DFT results

According to GGA-PBEsol, Nb6CP5 (P2/m) has an average volume per atom of 15.1 A^3/atom.

According to GFN1-xTB (tight binding), Ga5In2P7 (R3m, rhombohedral) has an average volume per atom of 23.3 A^3/atom.

According to GGA-PBEsol, Ta2YLuO8 (C2, monoclinic) has a bulk modulus B of 168 GPa.

According to GGA-PBE, Nb4V2As5 (Ibam) has an E_form of -0.45 eV/atom.

According to SevenNet-l3i5 (machine-learned potential), BiLiO3 (R-3c, rhombohedral) has a bulk modulus B of 96 GPa.

At the GFN1-xTB (tight binding) level, ordered AlP0.75As0.25 (R3m, rhombohedral) shows a VRH shear modulus G of 35.46 GPa, a Young's modulus (Voigt–Reuss–Hill average) of 90.83 GPa, a C11 of 124.3 GPa, a C12 of 45.55 GPa, a C13 of 37.31 GPa and a C33 of 132.6 GPa.

At the GGA-PBE level, ReWSe4 (P-6m2, hexagonal) shows a density of states N(E) averaged over approximately EF ± 0.2 eV of 0.548 states/eV per atom, a spin polarization near EF of 20.78 % and a highest spin moment of any atom of 0.438 Bohr magnetons.

According to mBJ, SnHfS2Se2 (P3m1, trigonal) (-1.2% biaxial strain in the (0001) plane) has a theoretical smallest direct gap of 1.768 eV.

When unstrained InP (F-43m) is measured, the volume is 25.41 Å³/atom (diffraction). According to r²SCAN, InP (+3% biaxial strain in the (001) plane) has an average volume per atom of 26.4 A^3/atom.

According to WC, In2LuScO6 (P-3m1, trigonal) has an effective mass of electrons of 0.28 m_0.

According to GGA-PBE, Nb3Zn (Pmm2) (remark: without LO-TO splitting) has a highest-frequency Γ mode without LO–TO splitting of 205 1/cm.

Experimentally, Au (Fm-3m) has a volume of 16.88 Å³/atom (293 K, diffraction). At the LDA level, Au shows an average volume per atom of 16.7 A^3/atom.